DFT results

[DFT (r2SCAN)] InSb2S4Cl (C2/m): electronic permittivity = 5.50
[DFT (r2SCAN)] CuNaO (Cmme), (100) facet: ionization energy = 1.58 eV
[r2SCAN+rVV10] TaHgSe2 (P-6m2), (0001) facet: surface energy = 0.23 J/m²
[Meep, on r2SCAN] OsCoRe3 (Cmcm), gap: HSE06, wavelength: 365, period: 100, width: 30, height: 150: wire-grid extinction ratio at 365 nm = 45.2 dB, wire-grid transmittance at 365 nm = 62 %
[r2SCAN+rVV10] Rh3AgSe8 (R-3): shear modulus = 45 GPa, Young's modulus = 119 GPa
[r2SCAN+U] manganese aluminate (P4122): volume = 9.8 Å³ per atom
[hybrid DFT (HSE06)] CdTe2 (Pa-3): calculated least direct gap = 1.30 eV
[Boltzmann equation in the hybrid HSE06] Ti2Tl2O5 (C2/m), temperature: 300: mean width of the phonons, as a share of their frequency, in HSE06 at 300 K = 14.0 %
[r2SCAN+rVV10] Zn2Hg (Cmcm), (010) facet: work function = 4.46 eV
[r2SCAN+rVV10] Na2InAlSn4 (Cc), (101) surface (remark: may be polar): surface energy = 0.71 J/m²
[DFT (r2SCAN)] pyrite-type palladium diarsenide: density = 7.76 g/cm³, energy above competing phases = -97 meV/atom, cohesive energy = 3.62 eV/atom, states at Fermi level = 0.15 per eV per atom; vs experiment: density = 7.93 g/cm³ (pyrite, single crystal, calculated from the measured unit cell)
[r2SCAN+rVV10] In4S5 (R-3m): least plasma energy over polarisations = 1.24 eV, ratio of the second-greatest to the greatest of the three principal plasma energies = 1, share of sunlight that a flat surface absorbs = 51 %, transmittance of daylight through a film 10 nm thick = 87 %, plasmonic quality −ε1/ε2 at 633 nm = 0.00, reflectance at 633 nm = 17 %
[r2SCAN+rVV10] (NO2)B2F7 (C2): volume = 12.4 Å³ per atom
[phonons alone in r2SCAN, at 300 K] Al2ZnNi3 (P-3m1), spin-orbit: if heavy: phonon-limited resistivity at 300 K in r2SCAN, with any correction for spin-orbit coupling = 6.30 μΩ cm, mean free path of electrons at 300 K in r2SCAN, with any correction for spin-orbit coupling = 14.4 nm
[r2SCAN+rVV10] GaInCs2Te4 (I-42m): lattice thermal conductivity along a at 300 K by the Boltzmann equation in r2SCAN = 0.80 W/(m K), lattice thermal conductivity along b at 300 K by the Boltzmann equation in r2SCAN = 0.80 W/(m K), lattice thermal conductivity along c at 300 K by the Boltzmann equation in r2SCAN = 2.07 W/(m K), free path beyond which half of the heat is carried at 300 K by the Boltzmann equation in r2SCAN = 12.3 nm, mean lattice thermal conductivity with one isotope of each element at 300 K by the Boltzmann equation in r2SCAN = 1.23 W/(m K), share of the heat-carrying phonons' scattering that is by four-phonon collisions at 300 K by the Boltzmann equation in r2SCAN = 11.1 %
[hybrid DFT (HSE06)] cesium tin chloride (Pna21): calculated band gap = 3.19 eV; vs experiment: CsSnCl3 (cubic perovskite, Pm-3m): band gap = 2.83 eV (powder, 300 K, UV-visible diffuse reflectance)
[DFT (r2SCAN)] Co5B16 (Pmma), (201) facet, non-spin-polarized: surface energy = 2.43 J/m²
[DFT (r2SCAN)] wurtzite-derived Mg2SbN3 (Cmc21), (001) surface (remark: may be polar): surface energy = 1.68 J/m²
[hybrid DFT (HSE06)] AlSiCN (P3m1): calculated least direct gap = 4.97 eV, density = 3.25 g/cm³
[r2SCAN+D3] Ta3SeS8 (P21/m), (203) facet: work function = 5.55 eV
[revTPSS] AlInY4Si4 (P4/m): magnetic moment = 0.00 μB per atom
[DD-r2SCANH with spin-orbit coupling] GaSi4C4N (R3m): excess of the least direct gap over the band gap by DD-r2SCANH = 1.41 eV
[r2SCAN+rVV10] SnAu4 (R-3m): bulk modulus = 86 GPa
[DFT (r2SCAN)] Ba3PbO (P63/mmc): formation energy = -1.58 eV per atom
[DFT (r2SCAN)] Al2SiO4F2 (P42/mnm), temperature: 300, grain: 20: lattice thermal conductivity along c at 300 K by the Boltzmann equation in r2SCAN = 22.98 W/(m K); vs experiment: Al2SiO4F2 (topaz, Pnma): thermal conductivity = 17.7 W/(m K) (along c)
[strained cells' stresses (r2SCAN+rVV10)] pyrite-type magnesium ditelluride (Pa-3), temperature: 600, bands: hse06, carriers: electrons, doping: 19: longitudinal modulus, as AMSET was given it = 79 GPa
[strained cells' stresses (r2SCAN)] ZnMgSb2 (Pca21), temperature: 600, bands: hse06, carriers: holes, doping: 19: longitudinal modulus, as AMSET was given it = 75 GPa
[hybrid DFT (HSE06)] delafossite copper scandium oxide (R-3m), temperature: 300: mean lattice thermal conductivity with one isotope of each element at 300 K by the Boltzmann equation in HSE06 = 32.64 W/(m K), share of the heat-carrying phonons' scattering that is by four-phonon collisions at 300 K by the Boltzmann equation in HSE06 = 11.0 %, free path beyond which half of the heat is carried at 300 K by the Boltzmann equation in HSE06 = 112.7 nm
[r2SCAN+rVV10] Mg3HgS8 (R-3): bulk modulus = 68 GPa
[Boltzmann equation in PET-MAD, on a structure that the potential relaxed and DFT didn't] Re4TlRb3Se10 (R3), temperature: 300: share of the lattice thermal conductivity that is tunnelling between modes at 300 K by the Boltzmann equation in a learned potential = 57.00 %, share of the heat-carrying phonons' scattering that is by four-phonon collisions at 300 K by the Boltzmann equation in a learned potential = 10.0 %, free path beyond which half of the heat is carried at 300 K by the Boltzmann equation in a learned potential = 19.4 nm, lattice thermal conductivity along a at 300 K by the Boltzmann equation in a learned potential = 0.23 W/(m K), lattice thermal conductivity along b at 300 K by the Boltzmann equation in a learned potential = 0.23 W/(m K), lattice thermal conductivity along c at 300 K by the Boltzmann equation in a learned potential = 0.23 W/(m K)
[DFT (r2SCAN)] Ti2BeO5 (Cmcm): density = 3.73 g/cm³, energy above competing phases = 165 meV/atom, cohesive energy = 6.50 eV/atom
[DFT (r2SCAN)] NiCu3O6 (Cmmm) (remark: the magnetic order is undecided): largest atomic moment = 0.95 μB, magnetisation = 0.26 T, size of the spin polarisation at Fermi level = 7 %, lead of parallel spins over the best other order = -2 meV per magnetic atom